DFT results

## D022 Ni₃V
LDA results
formation enthalpy: -0.29 eV atom⁻¹

## spinel Fe₂MnO₄
LAK results
site-resolved spin magnetic moment of Mn: 3.85 μB
site-resolved spin magnetic moment of Fe: 3.95 μB
expt.: ordered moment 4.6 μB (spinel, for Mn, 4.2 K, tetrahedral A-site average, about 81% Mn, rest Fe, neutron diffraction), ordered moment 4.6 μB (spinel, for Fe, 4.2 K, octahedral B-site average, about 90% Fe, rest Mn, neutron diffraction)

## tetragonal scheelite BiVO4 in I41/a
vdW-DF3-opt2 results
lattice parameter a: 5.133 Å
c-axis length: 11.657 Å
expt.: a = 5.147, c = 11.722 Å (tetragonal scheelite type)

## Tl3CuNb2Se12 in P21/c, on the r2SCAN+rVV10 structure
r2SCAN+rVV10 with independent particles and HSE06's gap, where absorption reaches 1 per μm results
theoretical optical (excitonic) gap: 1.73 eV

## Cs2ZnSn3Se8 in P212121
HSE06, corrected for spin-orbit coupling results
remark: it relaxed far from the starting structure
formation enthalpy: -0.78 eV atom⁻¹

## Ni4B3 in Pnma
HSEsol results
volume: 8.0 A^3/atom
expt.: volume 8.36 Å³/atom (diffraction)

## NaCl-type KBr
PBE results
volume: 37.7 A^3/atom
expt.: volume 35.94 Å³/atom (diffraction)

## bismuthinite (Bi2S3) in Pnma
RPBE results
remark: it relaxed far from the starting structure
lattice parameter a: 15.771 Å
lattice constant b: 4.073 Å
c-axis length: 10.956 Å
expt.: a = 11.322 Å (powder X-ray diffraction, on the paper's own axes)

## AgYbGe in P6̄2m, no. 189
r2SCAN+rVV10 results
site-resolved spin magnetic moment of Yb: 0.38 μB
expt.: ordered moment 1.62 μB (for Yb, neutron diffraction)

## NaI in Fm3̄m, no. 225
vdW-DF2 results
lattice parameter a: 6.571 Å
expt.: a = 6.46 Å (rock-salt (B1), 298 K)

## half-Heusler CoHfSb
LDA results
formation enthalpy: -0.80 eV atom⁻¹

## LiF in Fm-3m
HSE06 results
theoretical lowest direct bandgap: 11.52 eV
expt.: band gap 14.2 eV (bulk)

## InYBa₂Se₅ in Cmc2₁, no. 36
revPBE results
lattice parameter a: 4.336 Å
lattice constant b: 19.445 Å
c-axis length: 13.639 Å
expt.: a = 4.252, b = 18.74, c = 13.271 Å (153 K, diffraction, on the paper's own axes)

## NiLaC₂ in Amm2, no. 38
rev-vdW-DF2 results
volume: 13.8 A^3/atom

## EuF2 in Fm-3m
PBEsol results
total magnetic moment per atom: 2.33 μB per atom

## Cs3As in P63cm, on the r2SCAN+rVV10 structure
r2SCAN0 results
theoretical E_g: 1.42 eV